Computed values

the titanium chromium antimonide Ti5CrSb2 [I4/mcm, no. 140] was studied in DFT-r2SCAN, where its rigidity modulus equals 64 GPa and its elastic modulus (E) equals 161 GPa.

Within r²SCAN+rVV10, PdTe2I6 [P-1, no. 2] is found to have a magnitude of the lattice energy of 208.6 kJ/mol.

RbSr2Nb3O10 [P4/mmm] was studied in DFT-r2SCAN, where its volumetric mass density equals 4.93 g/cm^3, its ΔE vs. competing phases equals -5 meV atom⁻¹ and its atomization energy per atom equals 6.31 eV per atom.

Within DFT-r2SCAN, Ti2WCrOs4 intermetallic [I4/mmm, no. 139] is found to have a calculated E_gap of 0.00 eV.

As measured, MoTe2 (P63/mmc) has a smallest direct gap of 1.03 eV (room-temperature photoluminescence). 2H-molybdenum ditelluride [P6_3/mmc, no. 194] was studied in DFT-r2SCAN, where its calculated Eg^dir equals 1.06 eV.

Sc2Al [I4/mcm] was studied in DFT-r2SCAN, where its formation energy from the elements equals -0.26 eV per atom.

Within DFT-PBE, SrTl2 intermetallic [P6_3/mmc, no. 194] is found to have a volumetric mass density of 8.32 g/cm^3, a ΔE vs. competing phases of -15 meV atom⁻¹, an atomization energy per atom of 2.22 eV per atom and a DOS(EF) of 0.30 per eV per atom.

NaRuBrF5 [P-1] was studied in r²SCAN+rVV10, where its maximum local moment m_max equals 1.51 Bohr magnetons, its μ0M equals 0.00 T and its energy of the lowest non-ferromagnetic order relative to the ferromagnetic state equals -30.8 meV per magnetic atom.

the chromium titanium oxide CrTiO3 [Cc, no. 9] (share: 10) was studied in HSE06 with 10% exact exchange, where its HSE06 band gap with 10% exact exchange equals 0.12 eV.

LiAcTeF2 [R-3m] was studied in DFT-HSE06, where its calculated E_gap equals 3.84 eV.

TaBN [Cmcm, no. 63] was studied in DFT-r2SCAN, where its formation energy from the elements equals -0.59 eV per atom.

Within DFT-HSE06, LaYO3 [P3m1] is found to have a magnetic moment of 0.00 μB/atom.